DFT results

Calculations on Al1 Na1 Se2 in R3m with r²SCAN yield a volume of 21.1 Å³/atom. In experiments on Al1 Na1 Se2 (C2/c), the volume is 24.88 Å³/atom (diffraction).
With optPBE-vdW, we obtain for Si5 Sn1 in P3m1 a formation energy of 0.11 eV/atom.